First-principles data

compound & space group & case & method & remark & result & measured \\
\hline
Pb3Ge2Sn & P3m1 & - & PET-OMat-S (machine-learned potential) & - & volume 34.5 Å³ per atom & - \\
sodium tin hydride (NaSnH) & Ama2 & - & DFT-PBEsol & - & calculated band gap 0.00 eV & - \\
strontium magnesium tin nitride (SrMg3SnN4) & Cm & biaxial ε∥ = +0.75%, (001) plane & optB86b-vdW & - & calculated smallest direct gap 1.081 eV & - \\
SrRhSb & P63/mmc & - & DFT-r2SCAN & - & formation energy -0.79 eV per atom & - \\
Ge4SSeTe2 & R3m & at 3 gigapascals & HISS & - & calculated band gap 0.50 eV & - \\
α-quartz silicon dioxide & P3_221 & at 1.5 gigapascals & DFT-PBEsol & without LO-TO splitting & highest zone-center phonon frequency 1133 cm⁻¹ & SiO2 (P3221) at ambient pressure: highest zone-centre phonon 1157 cm⁻¹ (1.5 K, infrared reflectivity fit) \\
InScGe2O7 & C2 & - & HSE06+BSE & - & refractive index at 589 nm with excitons 2.023 & - \\
Al2In2PAs3 & C2/m & - & DFT-r2SCAN & - & density 5.593 g/cm³; mean distance to the nearest neighbour 2.642 Å; lattice constant a 12.83 Å; lattice constant b 3.828 Å; lattice constant c 6.621 Å; β of the conventional cell 100.0 ° & - \\
K3Co2BiO6 & C2/m & - & DFT-r2SCAN & not the ground state & net magnetic moment 0.50 μB per atom & - \\
zinc-blende aluminium nitride & - & sheared by +1.2% between the [001] and [110] axes & MEAM (force field) & without LO-TO splitting & highest zone-center phonon frequency 806 cm⁻¹ & AlN (F-43m): highest zone-centre phonon 646 cm⁻¹ (film, infrared spectroscopic ellipsometry) \\
Ba2Ag2SeTeH2 & P4mm & - & PET-MAD-S 1.6+D3(BJ) (machine-learned potential) & - & lowest optical phonon at the zone centre (negative if imaginary) 51.64 cm⁻¹ & - \\
ZnAl2S4 (zinc aluminum sulfide) & P-42m & - & DFT-PBEsol & - & calculated smallest direct gap 2.901 eV & - \\
LuLiSSe & R-3m & - & DFT-r2SCAN & - & static dielectric constant 14.5 & - \\
K2AgOI & P4/mmm & - & DFT-PBEsol & without LO-TO splitting & highest zone-center phonon frequency 576 cm⁻¹ & - \\
MoNAs & Cmc2_1 & - & DFT-r2SCAN & without LO-TO splitting & highest zone-center phonon frequency 660 cm⁻¹ & - \\
Ta2VFeCo2 intermetallic & C2/m & - & DFT-r2SCAN & - & lowest optical phonon at the zone centre (negative if imaginary) 109.8 cm⁻¹ & - \\
LiCl (lithium chloride) & P6_3/mmc & - & DFT-r2SCAN & - & mean electronic relative permittivity 2.483; long-wavelength refractive index (mean over directions) 1.576; birefringence (extraordinary less ordinary index) 0.049 & LiCl (Fm-3m): electronic permittivity 2.75; LiCl (rocksalt, Fm-3m): refractive index 1.66 (single crystal) \\
Pd5Al intermetallic & C2/m & - & DFT-HSE06 & - & lowest optical phonon at the zone centre (negative if imaginary) 70.25 cm⁻¹ & - \\
antifluorite Be2Si & - & - & vdW-DF2 & - & volume 12.5 Å³ per atom & - \\
Li2CdSiSeSTe2 & Cm & - & DFT (LDA) & doubtful & hole mass (harmonic mean over directions) 0.664 m_e & - \\
HgMoO4 (mercuric molybdate) & C2/c & [100] axis strained uniaxially by +2.4% & HSE06+BSE & - & binding energy of the lowest direct exciton 0.550 eV; refractive index at 589 nm with excitons 2.428 & - \\
MgTl2SiSe4 & I-42m & +1% biaxial strain in the (001) plane & SCAN & - & volume 27.2 Å³ per atom & - \\
TiSi3C4 & P3m1 & [1-100] axis strained uniaxially by +2.4% & PET-OMat-S (machine-learned potential) & - & volume 11.4 Å³ per atom & - \\
MgPb5SSe5 & P2/m & biaxial ε∥ = +4.5%, (001) plane & DFT-HSE06 & - & lowest optical phonon at the zone centre (negative if imaginary) -51.68 cm⁻¹ & - \\
Ni5Pd3Ag2 intermetallic & C2 & - & DFT-r2SCAN & - & net magnetic moment 0.47 μB per atom & - \\
γ-magnesium orthogermanate & - & - & G0W0+BSE & - & refractive index at 589 nm with excitons 1.761 & refractive index 1.768 (spinel, at 589 nm) \\
half-Heusler ZrRhBi & - & - & RS-DDH & - & calculated band gap 1.25 eV & - \\
strontium copper oxide (SrCu2O3) & Cmmm & - & HSE12s & - & volume 13.1 Å³ per atom & - \\
magnesium nickel thorium nitride (MgNiTh2N4) & Pmm2 & - & DFT-r2SCAN & - & lattice constant a 3.757 Å; lattice constant b 4.175 Å; lattice constant c 7.673 Å; density 8.322 g/cm³; mean distance to the nearest neighbour 2.186 Å; shortest distance from Th to its first shell of neighbours 2.282 Å & - \\
CsSnF2Br & Cm & [010] axis strained uniaxially by +1.5% & DD-PBE0 & - & calculated smallest direct gap 5.126 eV & - \\
CdO & Fm-3m & -0.75% biaxial strain in the (110) plane & DFT-r2SCAN & - & density 8.243 g/cm³; mean distance to the nearest neighbour 2.335 Å; shortest distance from O to its first shell of neighbours 2.335 Å; longest distance from O to its first shell of neighbours 2.354 Å; strain normal to the (110) plane 0.793 % & unstrained CdO (rock-salt, Fm-3m): density 8.2 g/cm³ \\
HfSSe & P3m1 & at 0.5 GPa & rVV10 & - & calculated smallest direct gap 0.964 eV & - \\